[DFT (LDA)] ZnBa2F6 (#164), +0.75% [0001] uniaxial strain: theoretical direct band gap = 6.317 eV
[DFT-r2SCAN] MoYN3 (#40), +1.5% (010) biaxial strain: theoretical direct band gap = 1.462 eV
[DD-RSH-CAM] SnZnSeO6 (#149), in the unit cell of CdSnSeO6: theoretical direct band gap = 4.142 eV
[DD-PBE0] Cs6OSe2 (P-3m1): theoretical direct band gap = 3.571 eV
[DSH] PtSnO4 (#109): theoretical direct band gap = 3.509 eV
[GLLB-SC] Ruddlesden-Popper Ba2SnO4 (I4/mmm): theoretical direct band gap = 5.519 eV
[DFT-HSE06] Ga3AlRb4Si2Ge2 (#44), +1.6% [001] uniaxial strain: theoretical direct band gap = 0.625 eV
[B3PW91] Al2BAs3 (#156), +3% biaxial (0001) strain at constant perpendicular cell length: theoretical direct band gap = 1.342 eV
[DD-r2SCANH] ZnBeSeTe (#25), +1.2% [001] uniaxial strain: theoretical direct band gap = 2.608 eV
[HSE12] MgTiO3 (Cmc21): theoretical direct band gap = 4.634 eV; vs measured: MgTiO3 (geikielite, R-3): band gap 3.7 eV
[DFT (LDA)] Ga5NP4 (Imm2), on the lattice of Al5NP4: theoretical direct band gap = 0.273 eV
[HISS] ZrTi2S5Se (P3m1): theoretical direct band gap = 0.894 eV
[rVV10] rhombohedral Bi2Se3 (R-3m), -1.2% uniaxial strain along [11-20] (remark: doubtful: the gap is so narrow that the bands may be crossed or inverted): theoretical direct band gap = 0.137 eV; vs measured: unstrained Bi2Se3 (tetradymite, R-3m): band gap 0.27 eV (298 K)
[SCAN+rVV10] CaC2-II: theoretical direct band gap = 2.938 eV
[B3PW91] Be2SeTe (#122), +2.25% (100) biaxial strain: theoretical direct band gap = 3.489 eV
[DD-RSH-CAM] TlLaNa2I6 (#146): theoretical direct band gap = 4.934 eV
[DFT-HSE06] SnMgPb2Se4 (#10): theoretical direct band gap = 0.190 eV
[HISS] Cu2SiS3 (#36): theoretical direct band gap = 3.074 eV; vs measured: Cu2SiS3 (Cc): band gap 2.56 eV (powder)
[PBE0] Al2CO (#166): theoretical direct band gap = 2.482 eV
[DFT (LDA)] GeSnS2Se2 (Pm), on the lattice of HfSnS2Se2: theoretical direct band gap = 0.420 eV
[B3LYP] Zr2S3Se (#164): theoretical direct band gap = 1.951 eV
[MN12-SX] NbLaMg2O6 (#87): theoretical direct band gap = 3.038 eV
[DFT-HSE06] InAl2N3 (P-3m1): theoretical direct band gap = 4.237 eV
[optB86b-vdW] Ag2SiSTe2 (#36): theoretical direct band gap = 0.872 eV
[DFT (LDA)] WSeCl4 (#2), in the unit cell of WSCl4: theoretical direct band gap = 1.273 eV
[DFT-HSE06] Ba4SbTe2I (I4/mmm), on the lattice of Ba4SbTe2Br: theoretical direct band gap = 1.173 eV
[DFT-HSE06] Pd3Cs2Se4 (#69): theoretical direct band gap = 2.214 eV
[DFT-HSE06] wurtzite ZnS, -2.4% [11-20] uniaxial strain: theoretical direct band gap = 3.231 eV; vs measured: unstrained ZnS (2H, P63mc): band gap 3.91 eV (2 K, gap at Gamma)
[r2SCAN+D4] Zn3Cd2S2Se3 (#44), +1% (001) biaxial strain: theoretical direct band gap = 1.535 eV
[optB88-vdW] PbNaCsF6 (#149): theoretical direct band gap = 3.643 eV
[B3LYP] CdI2-type SiS2, +1.5% [11-20] uniaxial strain: theoretical direct band gap = 3.386 eV
[mBEEF] PbMgSr2S4 (#10): theoretical direct band gap = 2.866 eV